Compound, Symmetry, System, lab value, Theory, Result
NaSb3O8, P2, -, -, r2SCAN, volume 12 Å³/atom
Ga2O3, Pnma, -, "Ga2O3 (corundum, R-3c): density 6.44 g/cm³ (calculated from unit cell)", r2SCAN+U, density 6.51 g/cm³
SrCaCo2O5, P1, -, -, r2SCAN+U, computed band gap 0.6 eV
ScCuGa, Pnma, -, -, PBE, bulk modulus 95 GPa
TiV2P2S, P63/mmc, "double counting: fixed, kelvin: 600", -, PBEsol+DMFT at 600 K with a fixed double counting, "magnetic ions' share of the states at the poorer edge of the gap by DMFT, taken as 0 if there is no gap or a wide band sets it 0.0 %"
CuMgGeO4, Imma, -, -, r2SCAN, net magnetic moment 0.0 μB/atom
EuAuGe, R32, -, -, r2SCAN, density 10.22 g/cm³; energy above competing phases -21 meV/atom; cohesive energy 3.97 eV/atom; states at Fermi level 0.66 per eV per atom
FrLaS2, R3m, -, -, r2SCAN+rVV10, density 5.34 g/cm³; energy above competing phases 20 meV/atom
RbTlPbO2, P21/c, -, -, r2SCAN+rVV10, volume 22 Å³/atom
SrHg(CO3)2, R-3, -, -, r2SCAN, volume 13 Å³/atom
Ag3VSe4, P-43m, -, -, r2SCAN+rVV10, net magnetic moment 0.0 μB/atom
MgZn2AsP, P3m1, -, -, r2SCANh, net magnetic moment 0.0 μB/atom
Sr2CoSi2O7, P-421m, -, -, r2SCAN, volume 14 Å³/atom
Nb2FeC, P63/mmc, without spin polarization, -, r2SCAN, volume 13 Å³/atom
Sr2Mn2BiAs3, Imm2, -, -, r2SCAN, volume 25 Å³/atom
ScCoAs, Pnma, -, -, r2SCAN, formation energy -0.9 eV/atom
SbF3, Ama2, -, "density 4.38 g/cm³ (orthorhombic, 298 K), cohesive energy 3.66 eV per atom (heats of formation)", r2SCAN+rVV10, density 4.78 g/cm³; energy above competing phases -79 meV/atom; cohesive energy 3.87 eV/atom
CsH3F4, R3c, -, -, "an optimally tuned hybrid (PBE-based, with a spin-orbit correction)", "computed excess of the least direct gap over the band gap, by the optimally tuned hybrid 0.00 eV"
CaSO4, I41/a, -, -, HSE06, computed band gap 8.2 eV
KCuThS3, Cmcm, -, -, DD-r2SCANH with spin-orbit coupling, excess of the least direct gap over the band gap by DD-r2SCANH 0.04 eV
LiNp3Sb5, P63/mcm, -, -, r2SCAN+rVV10, density 9.68 g/cm³; energy above competing phases 73 meV/atom; cohesive energy 4.07 eV/atom; states at Fermi level 0.74 per eV per atom
TiMnAl, Imma, -, -, r2SCAN, net magnetic moment 0.6 μB/atom
CsRbTeO3, P63, -, -, PBE, volume 26 Å³/atom
Re3Rh, P63/mmc, -, -, r2SCAN, net magnetic moment 0.0 μB/atom
LiNiBi, F-43m, -, -, r2SCAN, density 8.27 g/cm³; energy above competing phases 122 meV/atom; cohesive energy 3.00 eV/atom; states at Fermi level 0.56 per eV per atom
MnMoBr4, P-42c, element: Mo, -, PBEsol+U+V, mean U by linear response 3.75 eV; mean V to the ligands by linear response 0.06 eV; d share of the valence-band top by PBEsol+U+V 26 %
Mg2Pd4AlSb, P4/mmm, -, -, r2SCAN, net magnetic moment 0.0 μB/atom
PON, P1, -, -, r2SCAN+rVV10, volume 15 Å³/atom
cinnabar-type HgTe, -, -, -, HSE06 with spin-orbit coupling, Rashba coefficient of the conduction edge in HSE06 0.27 eV Å; share of the conduction edge's spins on one axis in HSE06 90 %; overall share of the conduction edge's spins on one axis in HSE06 89 %; valley splitting of the valence edge in HSE06 0.000 meV; excess of the least direct gap over the band gap with spin-orbit coupling in HSE06 0.05 eV
δ-ZnCl2, -, -, formation enthalpy -415.1 kJ/mol (at 298 K), r2SCAN+rVV10, formation energy -1.4 eV/atom
Rb2MnSe2, Ibam, -, -, r2SCAN+rVV10, formation energy -1.3 eV/atom
CoF3, Pbam, -, "CoF3 (R-3c): ordered moment 4.4 μB (for Co, 4.2 K)", r2SCAN+U, largest atomic moment 3.09 μB; magnetisation 0.00 T; lead of parallel spins over the best other order -198 meV per magnetic atom